Calculated properties

Task: estimate the r²SCAN+rVV10 result for monoclinic C6H10O6 (C2, monoclinic).
Answer: atomic volume 8.6 Å3/atom
Experimentally, it has a volume of 9.23 Å³/atom (296 K, diffraction).

Task: estimate the r²SCAN result for monoclinic GeRuTe (P21/c, monoclinic).
Answer: formation energy per atom -0.26 eV/atom

Task: estimate the r²SCAN result for tetragonal Pd4Ni5 (I4/mmm, tetragonal).
Answer: colour parameter L* 87, color coordinate a* -2, CIE b* 7 and chroma C* 8

Task: estimate the r²SCAN+U result for triclinic MnInB2O6 (P-1, triclinic).
Answer: effective mass of holes at 6° to the b-axis 4.2 mₑ, hole effective mass at 10° from the a* axis 9.4 mₑ and m* of holes at 11° from the c-axis 15 mₑ

Task: estimate the r²SCAN+rVV10 result for C12H14O10 (P-1).
Answer: electron density-of-states effective mass 4.6 mₑ, 300 K effective density of conduction-band states NC 2.5e+20 per cm³, energy distance from the lowest conduction band to the next 0.00 eV, hole effective mass 31 mₑ, m*_DOS,h 9.2 mₑ and effective density of states at the valence band edge at room temperature 7.1e+20 per cm³

Task: estimate the r²SCAN+rVV10 result for triclinic InK6P3 (P1, triclinic).
Answer: minimum In–P interatomic distance 2.52 Å, minimum K–P interatomic distance 3.15 Å and dNN(K–K) 3.19 Å

Task: estimate the r²SCAN result for Rb4CaF6 (R-3c).
Answer: ΔE(VB1–VB2) 0.00 eV

Task: estimate the r²SCAN+U result for monoclinic TiAmSiO5 (Cc, monoclinic).
Answer: magnitude of ms(Am) with SOC 5.43 Bohr magnetons and magnitude of ms(Ti) with SOC 0.51 Bohr magnetons